[PET-OMat-S (machine-learned potential)] orthorhombic CoBaSO [#63], -2% biaxial strain in the (100) plane: atomic volume = 20 Å³/atom
[PBE] BaSrAl8 [C2/m]: unit-cell parameter a = 6.413 Å, lattice constant b = 11.31 Å, unit cell dimension c = 6.377 Å, volumetric mass density = 3.165 g/cm^3, average nearest-neighbor distance ⟨d_NN⟩ = 2.838 Å, β (conventional cell) = 90.13 degrees
[PET-OMat-S (machine-learned potential)] orthorhombic Bi4Mn2MgCa [#25], at 6 GPa: atomic volume = 23 Å³/atom
[PBEsol] C14 FeBe2: density of states within about 0.4 eV of the Fermi energy = 0.393 states/eV per atom, spin polarization near the Fermi level = -11.34 %, maximum local spin moment = 1.824 μB
[PBEsol] SbNbTe4 [P-6m2] (remark: doubtful: it includes the strain energy of another functional's geometry): ΔH_f = -0.2 eV/atom
[PBEsol] TiSnS2Se2, sheet (remark: doubtful): WF = 5.9 eV
[PBE] cubic double perovskite ReCrSr2O6 (remark: doubtful: it includes the strain energy of another functional's geometry): ΔH_f = -2.2 eV/atom
[PBE] orthorhombic WHfO5 [#31]: lowest optical phonon frequency at Γ (imaginary shown as negative) = -30.30 cm-1
[PBEsol] m-ZrO2, +0.75% uniaxial strain along [010]: unit-cell parameter a = 5.109 Å, lattice constant b = 5.251 Å, unit cell dimension c = 5.274 Å, volumetric mass density = 5.864 g/cm^3, average nearest-neighbor distance ⟨d_NN⟩ = 2.088 Å, smallest first-neighbour distance of zirconium = 2.057 Å; vs measured: ZrO2 (P21/c): a = 5.147, b = 5.205, c = 5.319 Å (powder XRD, on the paper's own axes); unstrained ZrO2 (baddeleyite, P21/c): density 5.89 g/cm³ (specific gravity)
[LAK] Mg3Si2GeAs6 [P31m]: density of states within about 0.4 eV of the Fermi energy = 0.163 states/eV per atom
[AM05] hexagonal MnTe [#194], +2% biaxial strain in the (0001) plane (remark: doubtful): density of states within about 0.2 eV of the Fermi energy = 0.376 states/eV per atom
[MACE-MPA-0 (machine-learned potential)] orthorhombic TaLaO4 [#65]: ΔH_f = -3.2 eV/atom